Simulation summary

According to r2SCAN, CaHf2MgO6 in No. 44 has a static dielectric constant κ of 28.1. At the r2SCAN level, Na2CdZn3AlGaS8 in P1 shows a static dielectric constant κ of 7.8. According to r2SCAN+D4, ordered Cs0.5Rb2.5AuBr2 in No. 12 (-0.5% (001) biaxial strain) has a static dielectric constant κ of 5.1. At the r2SCAN+D4 level, K2NiF4-type Ca2O4Si (+2.4% uniaxial deformation along [110]) shows a static dielectric constant κ of 16.1. According to r2SCAN, SnNb2O6 in C2/c (-3.6% uniaxial strain along [100]) has a static dielectric constant κ of 70.1. According to r2SCAN, AsAu2InS4 in No. 1 (pressure: 4 GPa) has a static dielectric constant κ of 15.3. At the r2SCAN level, AgSSeY in No. 35 shows a static dielectric constant κ of 17.3. Experimentally, BrRb (Fm-3m) has a static permittivity of 4.8. According to r2SCAN, BrRb in No. 194 has a static dielectric constant κ of 4.8. At the SG4 level, InSbO3 in R3m (at 1.5 GPa) shows a static dielectric constant κ of 10.0. Experimentally, unstrained LiNbO3 (R3c) has a static permittivity of 28 (single crystal, along polar axis). At the r2SCAN level, ferroelectric LiNbO3 in No. 161 ((0001)-plane biaxial strain: +2%, cell clamped out of plane) shows a static dielectric constant κ of 36.5. According to r2SCAN+D4, monoclinic Cu2S3Si in No. 9 has a static dielectric constant κ of 9.7. According to PBEsol, AgBC4N4 in No. 215 (-2% uniaxial deformation along [001]) has a static dielectric constant κ of 3.0. At the r2SCAN level, O5PTa in No. 129 shows a static dielectric constant κ of 11.5. At the PBEsol level, ordered Mg0.4Cd0.4Zn0.2Se in No. 44 (remark: doubtful) shows a static dielectric constant κ of 9.2. According to r2SCAN, F3Li3MoO3 in No. 146 (pressure: 6 GPa) has a static dielectric constant κ of 8.4. According to r2SCAN, F6LiTlZr in No. 149 ((0001)-plane biaxial strain: +3%, cell clamped out of plane) has a static dielectric constant κ of 11.4. At the r2SCAN level, BaCu2S2 in No. 141 (-3% (001) biaxial strain) shows a static dielectric constant κ of 13.2. According to PBEsol, Ag3K2RbSb2 in No. 166 (remark: doubtful) has a static dielectric constant κ of 13.4. According to r2SCAN, ordered CuZn0.5Cd0.5VO4 in No. 12 (remark: doubtful: two programs disagree under PBEsol) has a static dielectric constant κ of 16.7. According to r2SCAN, RbAuH3 in I4/mmm has a static dielectric constant κ of 8.2. According to PBEsol, CdMg2Se2Te in No. 36 has a static dielectric constant κ of 8.6. In experiments on Zn2SiO4 (R-3), the static permittivity is 6.6 (polycrystal, millimetre-wave dielectric measurement). At the PBEsol level, Zn2SiO4 in I-42m shows a static dielectric constant κ of 6.8. At the r2SCAN level, BaClHO in No. 186 (at the lattice parameters of BaHOBr) shows a static dielectric constant κ of 7.5. According to r2SCAN, SrCa4O5 in C2/m (+1.6% biaxial strain in the (001) plane, other dimensions held) has a static dielectric constant κ of 17.4. At the r2SCAN+D3(BJ)-ATM level, BiNa7O6 in No. 146 shows a static dielectric constant κ of 8.3. According to r2SCAN, Cl6CsInK2 in No. 146 (+2% (0001) biaxial strain) has a static dielectric constant κ of 5.9. According to r2SCAN, CsAg2RhF6 in R-3 has a static dielectric constant κ of 6.4. According to PBEsol, Cs2HfF6 in Fm-3m has a static dielectric constant κ of 8.1. According to r2SCAN, RbP3 in I4/mcm has a static dielectric constant κ of 7.0. According to PBEsol, Ba3Ca2S6Sn in No. 5 (at the lattice parameters of Ba3Pb2SnS6) has a static dielectric constant κ of 24.3. According to r2SCAN, BiCsHY in No. 156 has a static dielectric constant κ of 8.8. According to r2SCAN, AuCuRb2Se2 in No. 12 (-1% uniaxial deformation along [001]) has a static dielectric constant κ of 7.4.